Simulation summary

Sb<sub>2</sub>Te<sub>2</sub>S (R-3m) | r2SCAN+rVV10 | volume: 30 Å³ per atom
SrMgH4 (Cmc21) | r2SCAN meta-GGA | volume: 12 Å³ per atom
Eu<sub>3</sub>Ga<sub>5</sub> (Cmcm) | r2SCAN meta-GGA | volume: 23 Å³ per atom; vs lab value: Eu3Ga5 (Amm2): volume 24.16 Å³/atom (diffraction)
RbPrMn4P4 (P4/mmm) | r2SCAN meta-GGA | volume: 20 Å³ per atom
MgZn3Se4 (P-43m) | r2SCAN meta-GGA | volume: 24 Å³ per atom
Ca<sub>2</sub>NiWO<sub>6</sub> (P2<sub>1</sub>/c) | r2SCAN meta-GGA | volume: 11 Å³ per atom; vs lab value: volume 11.50 Å³/atom (diffraction)
Ce<sub>8</sub>Gd<sub>2</sub>O<sub>19</sub> (P-4m2) | r2SCAN+U | volume: 14 Å³ per atom
V3Se4 (C2/m), no spin | r2SCAN meta-GGA | volume: 17 Å³ per atom; vs lab value: V3Se4 (C2/m): volume 18.24 Å³/atom (diffraction)
Tl<sub>2</sub>HgSnS<sub>4</sub> (I-42m) | r2SCAN meta-GGA | volume: 26 Å³ per atom
Sr<sub>4</sub>Ge<sub>3</sub>O<sub>10</sub> (Cmce) | r2SCANh | volume: 13 Å³ per atom
Ti<sub>3</sub>SnO (Cmcm) | r2SCAN meta-GGA | volume: 15 Å³ per atom
CoH<sub>6</sub>C<sub>4</sub>O<sub>6</sub> (P2<sub>1</sub>/c) | r2SCAN+U+rVV10 | volume: 9 Å³ per atom; vs lab value: volume 10.03 Å³/atom (293 K, diffraction)
SrSm<sub>2</sub>Al<sub>2</sub>O<sub>7</sub> (I4/mmm) | r2SCAN meta-GGA | volume: 11 Å³ per atom
Ruddlesden–Popper Na<sub>2</sub>La<sub>2</sub>Ti<sub>3</sub>O<sub>10</sub> | r2SCAN meta-GGA | volume: 12 Å³ per atom; vs lab value: volume 12.36 Å³/atom (diffraction)
Ti<sub>2</sub>VO<sub>5</sub> (C2/c) | r2SCAN meta-GGA | volume: 11 Å³ per atom
HfNi<sub>4</sub>P<sub>2</sub> (P4<sub>2</sub>/mnm) | r2SCAN meta-GGA | volume: 12 Å³ per atom
MgMn<sub>5</sub>O<sub>8</sub> (I-4m2) | r2SCAN+U | volume: 11 Å³ per atom
ThSi (Cmcm), ISPIN = 1 | r2SCAN meta-GGA | volume: 24 Å³ per atom; vs lab value: ThSi (Pnma): volume 24.08 Å³/atom (diffraction)
SrBr2 (Pnma) | r2SCAN meta-GGA | volume: 35 Å³ per atom; vs lab value: volume 37.65 Å³/atom (diffraction)
NaPd<sub>5</sub>Si<sub>2</sub> (I4/mmm) | r2SCAN meta-GGA | volume: 15 Å³ per atom
kotoite (Mg<sub>3</sub>(BO<sub>3</sub>)<sub>2</sub>) | r2SCAN+rVV10 | volume: 9 Å³ per atom; vs lab value: volume 9.29 Å³/atom (diffraction)
BiCoO<sub>3</sub> (Pnma) | r2SCAN+U | volume: 12 Å³ per atom
MgHgTe2 (I-42d) | r2SCAN+rVV10 | volume: 34 Å³ per atom
Al<sub>2</sub>TeS<sub>2</sub> (I4<sub>1</sub>md) | r2SCAN meta-GGA | volume: 26 Å³ per atom